PBEsol predicts that Mg₁₄SbSn [Amm2] (-1.6% isotropic strain within the (001) plane) has a unit-cell parameter a of 9.920 Å, a b of 6.689 Å, a unit cell dimension c of 10.73 Å, a density of 2.708 g/cm^3, an average nearest-neighbor distance of 3.083 Å and a shortest Sn–X distance (X in the first shell) of 3.089 Å.
PBE predicts that Ti2Ir3Pt3B2 [P4mm] has a unit-cell parameter a of 3.912 Å, a unit cell dimension c of 9.597 Å, a density of 14.47 g/cm^3, an average nearest-neighbor distance of 2.196 Å, a shortest Ir–X distance (X in the first shell) of 1.980 Å and a maximum first-shell bond length around iridium of 2.127 Å.
In experiments on unstrained CdMoO6Te (tetragonal, P-421m), the density is 5.59 g/cm³ (directly measured density). In experiments on unstrained CdMoO6Te (P-421m), a = 5.286, c = 9.066 Å (293 K, diffraction). PBE+D3(BJ) predicts that CdMoO₆Te [P4̄2₁m] (-1% isotropic strain within the (001) plane) has a unit-cell parameter a of 5.245 Å, a unit cell dimension c of 9.154 Å, a density of 5.696 g/cm^3, an average nearest-neighbor distance of 1.874 Å, a shortest Mo–X distance (X in the first shell) of 1.725 Å and a maximum first-shell bond length around molybdenum of 1.861 Å.
r2SCAN predicts that Ga4PAs3 [Amm2] (+3% biaxial strain in the (001) plane) has a unit-cell parameter a of 4.089 Å, a b of 8.176 Å, a unit cell dimension c of 10.92 Å, a density of 4.862 g/cm^3, an average nearest-neighbor distance of 2.437 Å and a shortest P–X distance (X in the first shell) of 2.411 Å.
PBE gives MnFe2Co8Ni [Cmm2] (-3.6% biaxial strain in the (001) plane) a unit-cell parameter a of 3.416 Å, a b of 10.24 Å, a unit cell dimension c of 7.430 Å, a density of 8.901 g/cm^3, an average nearest-neighbor distance of 2.406 Å and a shortest Mn–X distance (X in the first shell) of 2.439 Å.
PBEsol predicts that O₁₂Ru₂Sr₆Zn [C2/m] has a unit-cell parameter a of 16.43 Å, a b of 5.474 Å, a unit cell dimension c of 6.883 Å, a density of 5.761 g/cm^3, an average nearest-neighbor distance of 2.095 Å and an angle between the a and c axes of the conventional cell of 113.4 deg.
LDA gives AsGaInP [R3m] (-0.75% isotropic strain within the (0001) plane) a unit-cell parameter a of 4.005 Å, a unit cell dimension c of 20.05 Å, a density of 5.197 g/cm^3, an average nearest-neighbor distance of 2.443 Å, a shortest P–X distance (X in the first shell) of 2.416 Å and a maximum first-shell bond length around phosphorus of 2.522 Å.
PBEsol predicts that a nanosheet of GeSe has a unit-cell parameter a of 3.944 Å, a b of 4.044 Å, an average nearest-neighbor distance of 2.504 Å, a thickness between the outermost atoms of 2.651 Å, a shortest Se–X distance (X in the first shell) of 2.504 Å and a maximum first-shell bond length around selenium of 2.994 Å.
PBE gives Hf2Zr2NbN5 [R3m] (-4.5% biaxial strain in the (0001) plane) a unit-cell parameter a of 3.073 Å, a unit cell dimension c of 40.89 Å, a density of 10.46 g/cm^3, an average nearest-neighbor distance of 2.223 Å, a shortest N–X distance (X in the first shell) of 2.209 Å and a maximum first-shell bond length around nitrogen of 2.279 Å.
PBEsol predicts that O₉Sr₃Ti₂Zr [P3̄m1] has a unit-cell parameter a of 5.613 Å, a unit cell dimension c of 6.895 Å, a density of 5.242 g/cm^3, an average nearest-neighbor distance of 2.119 Å, a shortest Zr–X distance (X in the first shell) of 2.054 Å and a maximum first-shell bond length around zirconium of 2.054 Å.
r2SCAN predicts that Al₃N₇Sc₄ [R3̄m] has a unit-cell parameter a of 3.058 Å, a unit cell dimension c of 52.30 Å, a density of 4.221 g/cm^3, an average nearest-neighbor distance of 2.143 Å, a shortest Al–X distance (X in the first shell) of 2.091 Å and a maximum first-shell bond length around aluminum of 2.111 Å.
PBEsol predicts that Al₃GaO₈Zn₂ [Cm] (+1.6% isotropic strain within the (100) plane) has a unit-cell parameter a of 16.95 Å, a b of 3.140 Å, a unit cell dimension c of 5.438 Å, a density of 4.726 g/cm^3, an average nearest-neighbor distance of 1.917 Å and a shortest Ga–X distance (X in the first shell) of 1.842 Å.
rev-vdW-DF2 predicts that InPbTe [R-3m] has a unit-cell parameter a of 4.540 Å, a unit cell dimension c of 38.64 Å, a density of 6.494 g/cm^3, an average nearest-neighbor distance of 2.925 Å, a shortest Te–X distance (X in the first shell) of 2.926 Å and a maximum first-shell bond length around tellurium of 2.926 Å.
In the lab, CuS3Ta (Pnma) shows a = 9.49, b = 3.53, c = 11.82 Å (diffraction, on the paper's own axes). PBEsol gives CuS₃Ta [Pnma] (under uniaxial strain of -1.5% in the [001] direction) a unit-cell parameter a of 9.447 Å, a b of 3.471 Å, a unit cell dimension c of 11.51 Å, a density of 5.993 g/cm^3, an average nearest-neighbor distance of 2.264 Å and a shortest S–X distance (X in the first shell) of 2.248 Å.
PBEsol gives Ruddlesden-Popper Sr2ZrO4 [I4/mmm] a unit-cell parameter a of 4.105 Å, a unit cell dimension c of 12.65 Å, a density of 5.149 g/cm^3, an average nearest-neighbor distance of 2.156 Å, a shortest O–X distance (X in the first shell) of 2.053 Å and a maximum first-shell bond length around oxygen of 2.370 Å.
In the lab, unstrained CuGaSe2 (chalcopyrite, I-42d) shows a = 5.618, c = 11.01 Å (298 K) and a density of 5.56 g/cm³. r2SCAN gives chalcopyrite CuGaSe₂ (-1.2% isotropic strain within the (001) plane) a unit-cell parameter a of 5.543 Å, a unit cell dimension c of 11.25 Å, a density of 5.594 g/cm^3, an average nearest-neighbor distance of 2.405 Å, a shortest Ga–X distance (X in the first shell) of 2.427 Å and a maximum first-shell bond length around gallium of 2.427 Å.
PBEsol predicts that Ag₂AlNi [Pmm2] (at p = 12 GPa) has a unit-cell parameter a of 2.761 Å, a b of 4.225 Å, a unit cell dimension c of 4.627 Å, a density of 9.274 g/cm^3, an average nearest-neighbor distance of 2.595 Å and a mean distance between the aluminum site and the 12 closest atoms of 2.666 Å.
PBEsol gives AsGa₂InP₂ [Imm2] a unit-cell parameter a of 3.980 Å, a b of 3.997 Å, a unit cell dimension c of 17.06 Å, a density of 4.787 g/cm^3 and an average nearest-neighbor distance of 2.416 Å.
PBE predicts that GeSi2O6 [C2] (-2% uniaxial strain along [001]) has a unit-cell parameter a of 8.862 Å, a b of 5.015 Å, a unit cell dimension c of 5.461 Å, a density of 3.076 g/cm^3, an average nearest-neighbor distance of 1.644 Å and a shortest Ge–X distance (X in the first shell) of 1.753 Å.
PBE predicts that Ba₂CaO₉Ti₃ [Amm2] (+1.5% isotropic strain within the (001) plane) has a unit-cell parameter a of 3.997 Å, a b of 5.788 Å, a unit cell dimension c of 17.12 Å, a density of 5.050 g/cm^3, an average nearest-neighbor distance of 2.043 Å and a shortest O–X distance (X in the first shell) of 1.833 Å.
Experimentally, Pt (Fm-3m) has a = 3.924 Å (291 K, X-ray diffraction) and a density of 21.4 g/cm³ (fcc, 293 K). r2SCAN gives fcc Pt a unit-cell parameter a of 3.944 Å, a density of 21.12 g/cm^3, an average nearest-neighbor distance of 2.789 Å, a shortest Pt–X distance (X in the first shell) of 2.789 Å and a maximum first-shell bond length around platinum of 2.789 Å.
PBE gives CNbTi₂ [R3̄m] (at p = 2 GPa) a unit-cell parameter a of 2.996 Å, a unit cell dimension c of 22.01 Å, a density of 5.843 g/cm^3, an average nearest-neighbor distance of 2.328 Å and a mean distance between the niobium site and the 12 closest atoms of 3.005 Å.
r2SCAN gives Pb2SnSeTe2 [Imm2] (-0.8% biaxial strain in the (010) plane) a unit-cell parameter a of 4.455 Å, a b of 6.375 Å, a unit cell dimension c of 13.50 Å, a density of 7.512 g/cm^3, an average nearest-neighbor distance of 3.097 Å and a shortest Sn–X distance (X in the first shell) of 3.089 Å.
PBEsol predicts that O₈STe₃Y₈ [P4/mmm] has a unit-cell parameter a of 3.852 Å, a unit cell dimension c of 24.34 Å, a density of 5.767 g/cm^3, an average nearest-neighbor distance of 2.441 Å, a shortest S–X distance (X in the first shell) of 3.269 Å and a maximum first-shell bond length around sulfur of 3.989 Å.
As measured, unstrained FeLaSi (PbFCl type, P4/nmm) has a = 4.062, c = 7.179 Å. PBEsol predicts that FeLaSi [P4/nmm] (under uniaxial strain of -1.5% in the [001] direction) has a unit-cell parameter a of 4.055 Å, a unit cell dimension c of 6.916 Å, a density of 6.508 g/cm^3, an average nearest-neighbor distance of 2.530 Å, a shortest La–X distance (X in the first shell) of 2.976 Å and a maximum first-shell bond length around lanthanum of 3.278 Å.
PBEsol gives MoSi₄Ti [Amm2] a unit-cell parameter a of 3.574 Å, a b of 3.454 Å, a unit cell dimension c of 13.46 Å, a density of 5.120 g/cm^3, an average nearest-neighbor distance of 2.488 Å and a shortest Si–X distance (X in the first shell) of 2.414 Å.
PBE+U predicts that CoNa₅O₄ [Pmn2₁] has a unit-cell parameter a of 7.672 Å, a b of 6.081 Å and a unit cell dimension c of 5.943 Å.
PBEsol predicts that Fe₂Ni₉Pt [Cmmm] (under uniaxial strain of -1.6% in the [100] direction) has a unit-cell parameter a of 4.924 Å, a b of 15.00 Å, a unit cell dimension c of 3.541 Å, a density of 10.60 g/cm^3, an average nearest-neighbor distance of 2.431 Å and a shortest Pt–X distance (X in the first shell) of 2.462 Å.
PBEsol gives BaO₆PbZr₂ [Pmm2] a unit-cell parameter a of 4.166 Å, a b of 8.324 Å, a unit cell dimension c of 4.202 Å, a density of 7.099 g/cm^3 and an average nearest-neighbor distance of 2.179 Å.
PBE gives AgAl₂Ni [R3m] (+3% isotropic strain within the (0001) plane) a unit-cell parameter a of 2.939 Å, a unit cell dimension c of 25.14 Å, a density of 5.844 g/cm^3, an average nearest-neighbor distance of 2.596 Å, a shortest Ni–X distance (X in the first shell) of 2.429 Å and a maximum first-shell bond length around nickel of 2.429 Å.
r2SCAN gives Th2CeO6 [Immm] (-1.6% uniaxial strain along [001]) a unit-cell parameter a of 3.958 Å, a b of 5.562 Å, a unit cell dimension c of 11.58 Å, a density of 9.118 g/cm^3, an average nearest-neighbor distance of 2.369 Å and a shortest Ce–X distance (X in the first shell) of 2.354 Å.
PBE+D3(BJ) predicts that Mo₂SSe₂Te [Cm] (at p = 1 GPa) has a unit-cell parameter a of 26.02 Å, a b of 3.285 Å, a unit cell dimension c of 5.683 Å, a density of 7.138 g/cm^3, an average nearest-neighbor distance of 2.516 Å and a shortest Mo–X distance (X in the first shell) of 2.414 Å.